Computed values

## orthorhombic ordered InTe₀.₅S₀.₅ (No. 46), -1% [100] uniaxial strain
r2SCAN results
volume: 29.7 Å³/atom

## orthorhombic Co₅PtSi₃ (No. 38)
PBEsol results
volume: 11.6 Å³/atom

## Pb2SeCTe5 (P3m1)
rev-vdW-DF2 results
volume: 28.7 Å³/atom

## orthorhombic ordered InAs₀.₁₂₅P₀.₁₂₅Sb₀.₇₅ (No. 44), -0.75% [100] uniaxial strain
PET-OMAD-S (machine-learned potential) results
volume: 32.4 Å³/atom

## rhombohedral Br₃Li₂ (No. 167)
PET-OMat-S (machine-learned potential) results
volume: 24.1 Å³/atom

## PbSnSe2 (P4mm)
rev-vdW-DF2 results
volume: 28.0 Å³/atom

## trigonal ordered In₀.₅Ga₀.₅N (No. 156), -1% [0001] uniaxial strain
GFN1-xTB (tight binding) results
volume: 14.9 Å³/atom

## Zn2TeS (P4/mmm)
PBE results
volume: 20.5 Å³/atom

## tetragonal BGeLiO₄ (No. 82), biaxial ε_∥ = +1.2%, (001) plane
r2SCAN+D3(BJ) results
volume: 10.0 Å³/atom
observed: unstrained BGeLiO4 (I-4): volume 9.99 Å³/atom (diffraction)

## monoclinic ordered Hf₀.₂₅Ti₀.₇₅Si (No. 6), biaxial ε_∥ = +2%, (001) plane
PBEsol results
volume: 15.5 Å³/atom

## monoclinic ordered Mg₂Zr₀.₅Ti₀.₅O₄ (No. 12), +1.5% [001] uniaxial strain
PBEsol results
volume: 11.3 Å³/atom

## tetragonal ordered Zr₀.₅Ti₀.₅O₂ (No. 119)
LDA results
volume: 12.5 Å³/atom